Crystal & Symmetry & System & Theory & Remark & Result & measured \\
\hline
tetragonal CsNaO4Se & I-4 & - & LDA & - & calculated direct band gap 3.854 eV & - \\
PbCd4Se5 & I-4 & - & HSEsol & - & calculated direct band gap 2.276 eV & - \\
tetragonal AsInS4 & I-4 & - & HSE06 & - & calculated direct band gap 3.364 eV; harmonic mean of the directional hole effective masses 0.946 mₑ & - \\
2H-silicon & - & (10-10)-plane biaxial strain: +3%, cell clamped out of plane & LDA & - & calculated direct band gap 0.774 eV & unstrained Si (phase not stated): smallest direct gap = 3.4 eV (4.2 K, at Γ point) \\
rhombohedral Cd3MgSeTe3 & R3m & - & HSE06 & - & calculated direct band gap 1.640 eV & - \\
antifluorite lithium oxide & - & (110) in-plane biaxial strain of -4.5% & DD-r2SCANH & - & calculated direct band gap 9.626 eV & - \\
tetragonal ordered Ga0.5Al0.5N & I-42d & (001)-plane biaxial strain: -2.25%, cell clamped out of plane & DD-r2SCANH & - & calculated direct band gap 5.278 eV & - \\
tetragonal calcium tungstate & - & (001) in-plane biaxial strain of +1.5% & mBJ & - & calculated direct band gap 5.214 eV & - \\
tetragonal Cl4CsH2K & I422 & - & r2SCANh & - & calculated direct band gap 6.708 eV & - \\
monoclinic magnesium tin mercury sulfide (MgSnHg2S4) & Cm & - & HSE06 & doubtful & calculated direct band gap 1.294 eV & - \\
hexagonal rubidium indium thallium selenide (RbIn2TlSe4) & P-6m2 & (10-10) in-plane biaxial strain of -2% & vdW-DF-cx & - & calculated direct band gap 0.937 eV & - \\
orthorhombic ordered In0.8Ga0.2N & Imm2 & - & HSE06 & - & calculated direct band gap 0.807 eV & In0.8Ga0.2N (alloy, P63mc): band gap = 0.98 eV (film, 10 K, photoluminescence) \\
BaSrNF & R3m & - & HSE06 & - & calculated direct band gap 3.062 eV & - \\
trigonal ordered MgSe0.5Te0.5 & P3m1 & sheared by +6.75% between the [0001] and [1-100] axes & HSE06 & - & calculated direct band gap 2.601 eV & - \\
cubic rubidium lead zinc fluoride (Rb2PbZnF6) & Fm-3m & - & DD-PBE0 & - & calculated direct band gap 8.319 eV & - \\
dehydroxylated pyrophyllite (Al2O11Si4) & - & (001) in-plane biaxial strain of +1.5% & HSE06+D3(BJ) & - & calculated direct band gap 6.085 eV; strain energy Es 5.385 meV per atom; average in-plane normal stress (+ tensile, − compressive) 4.652 GPa & - \\
diamond (carbon) & - & uniaxial [110] strain of -1.5%, laterally clamped & HSE06 & - & calculated direct band gap 6.722 eV & unstrained C (diamond, Fd-3m): smallest direct gap = 7.02 eV (single crystal, 295 K, reflectance) \\
tetragonal yttrium scandium indium nitride (YSc2InN4) & I4/mmm & -1% uniaxial deformation along [110] & DD-RSH-CAM & - & calculated direct band gap 1.840 eV & - \\
monoclinic Ag3AuCsP2Rb & Cm & - & N12 & - & calculated direct band gap 1.068 eV & - \\
tetragonal Al6As5P & P-4m2 & pressurized to 3 GPa & evGW0@r2SCAN & - & calculated direct band gap 2.023 eV & - \\
orthorhombic ordered Ge0.75Si0.25O2 & Immm & - & PBEsol & - & calculated direct band gap 2.263 eV & - \\
hexagonal lithium strontium phosphide (LiSrP) & P-6m2 & - & HSE06 & - & calculated direct band gap 1.786 eV & - \\
SrLi4P2 & R-3m & - & HSE06 & - & calculated direct band gap 2.473 eV & - \\
monoclinic Ag2KRbTe4Zr & P2 & - & AM05 & - & calculated direct band gap 1.427 eV & - \\
monoclinic IrPSb & P2_1/c & (001) in-plane biaxial strain of +1.5% & LDA & - & calculated direct band gap 0.883 eV & - \\
monoclinic B3InSb4 & Cm & - & HISS & doubtful & calculated direct band gap 0.398 eV & - \\
rhombohedral Mg2Pb3S3Se2 & R-3m & - & M08-HX & - & calculated direct band gap 3.622 eV & - \\
monoclinic BiO4Rb2Sb & C2 & uniaxial [100] strain of +3%, laterally clamped & vdW-DF-cx & doubtful: it relaxed to a cell whose proportions differ from the given one's by over 8% & calculated direct band gap 1.740 eV & - \\
GeO2 & Pna21 & - & HSE06 & - & calculated direct band gap 5.778 eV & GeO2 (rutile, P42/mnm): optical gap = 5.35 eV (direct-allowed transition) \\
BaSr3O4 & Pm-3m & at 6 GPa & HSE06 & - & calculated direct band gap 3.689 eV & - \\
Pb4Be2S3Se3 & C2/m & - & rVV10 & - & calculated direct band gap 0.758 eV & - \\
monoclinic rubidium tin cadmium telluride (Rb2SnCd2Te4) & C2/m & - & r2SCAN & - & calculated direct band gap 1.421 eV & - \\